Computed values

HSE06 run on SnCu₂BaS₄ (P3₁21), Fe_Sn defect finished: (0/-) defect level above the top of the valence band = 0.25 eV, (0/-) defect level below the bottom of the conduction band = 1.36 eV, (-/2-) defect level above the top of the valence band = 1.56 eV, (-/2-) defect level below the bottom of the conduction band = 0.04 eV
r²SCAN run on L12 Mn3Ge (Pm-3m), neutral Mn vacancy, Mn-rich finished: defect formation energy (no ionic relaxation) = 1.16 eV, change in net magnetisation = 2.4 Bohr magnetons
r2SCAN with HSE06 band edges run on Ti₃WP₆O₂₄ (R3), F_O defect, site 9b, x/a = 0.02, y/b = 0.82, z/c = 0.05 (remark: further charges may be stable) finished: (+/0) defect level above the top of the valence band = 2.83 eV, (+/0) defect level below the bottom of the conduction band = 1.10 eV
r2SCAN with HSE06 band edges run on Mg2GaSbN4 (Pmn21), Sb vacancy finished: number of unpaired electrons per defect of charge +3 = 0.00, number of unpaired electrons per defect of charge +2 = 1, number of unpaired electrons per defect of charge +1 = 0.00, number of unpaired electrons per defect of charge 0 = 1, number of unpaired electrons per defect of charge -1 = 0.00
r2SCAN with HSE06 band edges run on Li₃SbO₄ (P2/c), V_Li defect, 2f (0.5, 0.89, 0.25), growth limit minimizing the defect's ΔHf (remark: further charges may be stable) finished: charge-state 0 formation energy (EF at the VB maximum) = 1.88 eV, charge-state -1 formation energy (EF at the VB maximum) = 3.55 eV
r2SCAN+rVV10 with HSE06 band edges run on luzonite-type In₀.₇₅Ga₀.₂₅As (P4̄3m), As_In defect, growth conditions giving the lowest defect formation energy (remark: further charges may be stable) finished: charge-state +2 formation energy (EF at the VB maximum) = 0.55 eV, charge-state +1 formation energy (EF at the VB maximum) = 0.86 eV
r2SCAN on a learned potential's paths run on Nb2C (P-3m1), Nb migration by the vacancy mechanism, path: the easiest that leads in all three directions finished: 3D migration barrier = 4.48 eV
HSE06 run on beta-Ga2O3 (C2/m), Fe on Ga's site next to Sn on Ga's site (remark: shallow levels aren't counted) finished: upper limit of the stable charge-state range = 1 e, minimum stable defect charge q = 0 e
HSE06 run on α-quartz SiO₂, Cuᵢ–Zr_Si pair (remark: the host may rearrange around Zr_Si–Cu_i(-1); the host may rearrange around Cu_i(-1)) finished: E_bind (Fermi level at the conduction band minimum, > 0 is attractive) = 0.67 eV
r²SCAN run on hcp Tl, (101̄1) surface, top layer Tl, then Tl finished: vacuum work function = 3.67 eV; vs observed: Tl (P63/mmc): work function = 3.84 eV (compiled value for the polycrystalline element)
HSE06 run on beta-Si3N4 (P63/m), B on Si's site next to Hf on Si's site (remark: some electrons of B_Si–Hf_Si(-3) may be the host's own; some electrons of Hf_Si(-2) may be the host's own) finished: E_bind ((B_Si-Hf_Si)[3-] formed from B_Si[-] + Hf_Si[2-], > 0 is attractive) = -0.45 eV
r2SCAN with HSE06 band edges run on Ga₄CdP₄S (R3m), F_S defect (remark: further charges may be stable) finished: ZPL (e⁻ capture at q = 0) = 1.20 eV, structural relaxation energy after a defect of charge 0 captures an electron = 0.42 eV, mean phonon energy of the q → q − 1 electron-capture transition with q = 0 = 25 meV, lower-bound estimate of the Huang–Rhys parameter S for electron trapping in charge state 0 = 16.6, classical barrier height Eb for radiationless electron capture at defect charge 0 = 0.37 eV, PL peak position for radiative electron capture by the 0 charge state = 0.79 eV
r2SCAN+rVV10 run on ordered Mg₀.₂₅Hg₀.₅Cd₀.₂₅Te (I4̄2m), neutral V_Mg defect, under magnesium-rich conditions finished: change in net magnetisation = 0.0 Bohr magnetons
HSE06 run on Nb₂SrO₆ (C2/m), (101̄) surface, top layer O, then O and Nb, from the bulk band edges finished: EA = 2.95 eV
r2SCAN+rVV10 with HSE06 band edges run on MgCu₂SiTe₃S (Cm), Te_S defect, growth conditions giving the lowest defect formation energy (remark: Its formation energy is below zero at every Fermi level, so either the crystal takes up this defect in bulk, or a competing phase that would limit it isn't listed) finished: charge-state 0 formation energy (EF at the VB maximum) = -0.33 eV
PBE0 run on h-BN (P6₃/mmc), V_N–Be_B pair finished: (2+/0) defect level above the top of the valence band = 0.45 eV, (0/-) defect level above the top of the valence band = 4.81 eV, (-/2-) defect level above the top of the valence band = 5.91 eV